Simulation summary

NbW₄Mo intermetallic (C2/m), W-site Ta (next to 2 Mo, 1 Nb and 5 W), 1 in 24
functional: SOGGA
remark: doubtful: it includes the strain energy of another functional's geometry
substitution energy E_sub: -0.23 eV

rhenium chromium oxide ReCr₂O₆ (P4₂/mnm), (001) surface, 9.0 Å film
functional: PBEsol
WF: 3.78 eV

CsYCdBr6 (P312)
functional: vdW-DF-cx
remark: doubtful: it includes the strain energy of another functional's geometry
formation energy per atom: -1.77 eV atom⁻¹

Mg₄Zr₅ intermetallic (I4/mmm), (100) surface, 4.7 Å film
functional: HSE06
remark: doubtful: it includes the strain energy of another functional's geometry
γ_surf: 1.51 J/m²

gadolinium orthochromite (Pnma)
functional: HSE06
remark: not the ground state
magnetization M: 2.00 μB per atom

cubic perovskite potassium metatantalate
functional: TASK
absorption edge at α = 10 μm⁻¹: 4.005 eV
R at 589 nm: 13.18 %
refractive index n (λ = 589 nm): 2.140
k at 589 nm: 0.000
refractive index n (λ = 193 nm): 2.029
k at 193 nm: 1.078
measured: refractive index 2.2256 (single crystal, at 633 nm, refractive index at 1539 nm)

F1 P1 Ru1 Sr1 (P4/nmm)
functional: PBEsol
remark: without LO-TO splitting
top zone-centre optical mode: 369 1/cm

vanadium aluminum carbide V₆Al₂C (Immm), neutral vanadium vacancy defect (14-fold site), 36-atom cell, from the pure elements
functional: AM05
remark: doubtful: it includes the strain energy of another functional's geometry
E_form: 3.58 eV

Pd₂InAl intermetallic (P4/mmm)
functional: PET-OMat-S (machine-learned potential)
elastic stiffness constant C44: 46.77 GPa
Voigt-Reuss-Hill Poisson ratio ν_VRH: 0.343
isotropic aggregate VP: 4.407 km/s
aggregate shear-wave velocity VS: 2.156 km/s
θD from the mean sound velocity: 284.1 K

Ta₄Nb₃ intermetallic (P6/mmm)
functional: HSE12s+SOC
calculated bandgap energy: 0.00 eV

NbMo₂ intermetallic (I4/mmm), (110) surface, 11.2 Å film
functional: SevenNet-l3i5 (machine-learned potential)
γ_surf: 2.28 J/m²

Hf4InGeN2 (P-6m2), neutral N vacancy, 32-atom cell
functional: LDA
mean density of states in a window of roughly ±0.4 eV centred on EF: 0.451 states/eV per atom

yttrium aluminum indium nitride YAl₂InN₄ (P2/m)
functional: PBEsol
reciprocal of the direction-averaged inverse hole effective mass: 0.560 m0
modulus of rigidity (Hill average): 123.8 GPa
polycrystalline Young's modulus (Hill): 309.1 GPa
maximum phonon frequency at Γ (simulation cell): 641.9 1/cm
Voigt-Reuss-Hill Poisson ratio ν_VRH: 0.248
isotropic aggregate VP: 7.841 km/s

Al8 As1 Sb7 (P3m1), Al-site B (site 6 of 8), 1 in 32
functional: PBEsol
calculated HOMO-LUMO gap: 0.120 eV

Mg₃Pd₄Al intermetallic (I4/mmm)
functional: optB86b-vdW
mean density of states in a window of roughly ±0.4 eV centred on EF: 0.386 states/eV per atom

C1 Ge1 Si1 Sn1 (Pmc2₁)
functional: r2SCAN
mean density of states in a window of roughly ±0.4 eV centred on EF: 0.055 states/eV per atom

strontium calcium chromium oxide SrCaCr₂O₈ (I4̄m2)
functional: r²SCAN+rVV10
cell volume per atom: 14.3 Å³ per atom

Mg2CdZn4O7 (R3m), neutral Mg-on-Zn antisite (site 1 of 4), 42-atom cell
functional: OFR2
calculated largest gap near EF: 0.771 eV
calculated HOMO-LUMO gap: 0.771 eV

manganese palladium telluride MnPdTe₂ (R3m), two-dimensional (2D) nanosheet, 1 layer
functional: PBEsol+SOC
magnetization M: 0.91 μB per atom

TaRh₂Al intermetallic (I4/mmm)
functional: SevenNet-l3i5 (machine-learned potential)
lowest q = 0 optical phonon frequency ν_opt (minus sign if imaginary): 64.54 1/cm

Ca2RuCuO6 (R3)
functional: PBEsol+DMFT
maximum long-time d-shell magnetic moment in the paramagnetic phase: 1.398 μB
maximum equal-time d-shell moment: 2.128 μB
quasi-particle mass in units of the bare band mass: 2.609

In₄Bi intermetallic (C2/m), (001) surface, 16.5 Å film
functional: HSE06
remark: doubtful: it includes the strain energy of another functional's geometry
γ_surf: 0.37 J/m²

Ag1 Cd2 Ga1 S2 Se2 (Cm), Se-site Te (next to 3 Cd and 1 Ga), 1 in 8
functional: HSE06
substitution energy E_sub: 0.60 eV

niobium palladium silicide NbPdSi (P6̄2m), (101̄0) surface, 9.2 Å film
functional: PBEsol
mean density of states in a window of roughly ±0.2 eV centred on EF: 0.631 states/eV per atom